Computed values

Al4CoRhRu2 (space group P4/mmm) by DFT-LDA => theoretical band gap 0.00 eV
wurtzite manganese(II) oxide (space group P63mc), nonmagnetic calculation by LAK => density of states within about 0.4 eV of the Fermi level 0.634 states/eV per atom
CoFe3 (space group Cmmm), uniaxial strain ∥ [010]: -1.5% by GGA-PBE => longest distance from Fe to its first shell of neighbours 2.483 Å, mean transverse strain 0.416 %
Ti2PbSrO6 (space group Pmm2) by GGA-PBE (remark: without LO-TO splitting) => highest zone-center phonon frequency 742 cm-1
As4P3I3, isolated sheet, in-plane εxx = εyy = +4% by GGA-PBE => theoretical smallest direct gap 0.268 eV
SnCdO2 (space group P4/nmm), P = 2 GPa by GLLB-SC => theoretical smallest direct gap 1.986 eV
Co2Mn (space group P-3m1), ε = +2% along [1-100], all other strain components zero by DFT-LDA => density of states within about 0.2 eV of the Fermi level 1.618 states/eV per atom, mean Fermi velocity 2.756 10⁵ m/s, energy relative to the unstrained cell 7.003 meV/atom, uniaxial stress, positive in tension 11.05 GPa
CoSb6Te2 (space group P-62m), in the CoAs6Te2 lattice by GGA-PBEsol (remark: doubtful) => density of states at the Fermi level 0.734 states/eV per atom
HfZrS3Se (space group P3m1) by r2SCAN+rVV10 => lowest optical phonon at the zone centre (negative if imaginary) 24.71 cm⁻¹
gamma-CuTi, P = 4 GPa by GGA-PBEsol => volume 13.5 Å³/atom; vs observed: CuTi (P4/nmm) at ambient pressure: volume 14.22 Å³/atom (diffraction)
Zn3Be2S4Se (space group R3m), uniaxial strain ∥ [11-20]: +2.4% by GGA-PBEsol => volume 18.0 Å³/atom
NiCoHfSi2 (space group I-4m2) by PET-OMat-S (machine-learned potential) => elastic constant C44 96.59 GPa, Poisson's ratio (Hill average) 0.302, longitudinal speed of sound in a polycrystal 5.750 km/s, transverse speed of sound in a polycrystal 3.063 km/s, elastic Debye temperature 428.6 K
ScTaO4 (scandium tantalate) (space group P-4m2) by GGA-PBEsol => lattice constant a 3.486 Å, lattice constant c 5.147 Å, density 7.698 g/cm³, mean distance to the nearest neighbour 2.015 Å
NbTaO5 (space group P21/m), (001)-plane biaxial strain: -4.5% by GGA-PBEsol => lattice constant a 3.724 Å, lattice constant b 3.659 Å, lattice constant c 13.46 Å, density 6.409 g/cm³, mean distance to the nearest neighbour 1.892 Å, shortest distance from O to its first shell of neighbours 1.870 Å
Li16Ta2N8O (space group R-3) by PW91 (remark: doubtful: it includes the strain energy of another functional's geometry) => formation energy -0.95 eV/atom
GaInSSe (space group P-3m1) by PBE+D3(BJ) => lattice constant a 3.799 Å, lattice constant c 16.15 Å, density 4.864 g/cm³, mean distance to the nearest neighbour 2.510 Å, shortest distance from In to its first shell of neighbours 2.611 Å, longest distance from In to its first shell of neighbours 2.623 Å
K3SbO4 (space group I-43m) by GGA-PBEsol => mean electronic relative permittivity 2.939
Ga2InP3 (space group P3m1), (0001)-plane biaxial strain: +0.5% by GGA-PBEsol => lattice constant a 3.965 Å, lattice constant c 9.685 Å, density 4.373 g/cm³, mean distance to the nearest neighbour 2.383 Å, shortest distance from Ga to its first shell of neighbours 2.345 Å, longest distance from Ga to its first shell of neighbours 2.406 Å
ReW3 (space group Immm), uniaxial strain ∥ [001]: +3% by EAM (force field) => energy relative to the unstrained cell 17.98 meV/atom, uniaxial stress, positive in tension 12.99 GPa
GaBAs2 (space group R3m) by HSE06@PBE => theoretical smallest direct gap 0.895 eV
TiCo (space group Pm-3m) by GGA-PBEsol => volume 12.7 Å³/atom
Sc2O3 (scandium oxide) (space group R-3c), uniaxial strain ∥ [1-100]: -2% by GGA-PBEsol => energy relative to the unstrained cell 3.329 meV/atom, uniaxial stress, positive in tension -4.625 GPa
Ti6ZrN7 (space group C2/m), (001)-plane biaxial strain: +1.6% by GGA-PBEsol => volume 9.9 Å³/atom
cubic boron phosphide by GW (G₀W₀@PBEsol) => theoretical smallest direct gap 4.292 eV; vs observed: BP (F-43m): smallest direct gap 4.25 eV (film, photo- and electroreflectance)